Calculated properties

Compound	Space group	Case	Method	Result	experimental value
K2AgVS4	Fddd	-	AM05	lattice parameter a 5.705 Å; lattice parameter b 13.131 Å; lattice constant c 22.586 Å	a = 5.807, b = 12.939, c = 22.296 Å (diffraction, on the paper's own axes)
LiGaO2	Pna21	-	HSE06+D3	theoretical E_gap 5.2 eV	optical gap = 5.6 eV (at an unstated temperature, on a sample made by ion exchange)
orthorhombic Ba5(BO3)3F	Pnma	geometry optimized with r2SCAN	HISS	theoretical E_gap 6.5 eV	optical gap = 5.3 eV (orthorhombic, Sr5(BO3)3F type, single crystal, 300 K, optical absorption)
EuB6	Pm-3m	-	B3LYP	theoretical E_gap 0.0 eV	-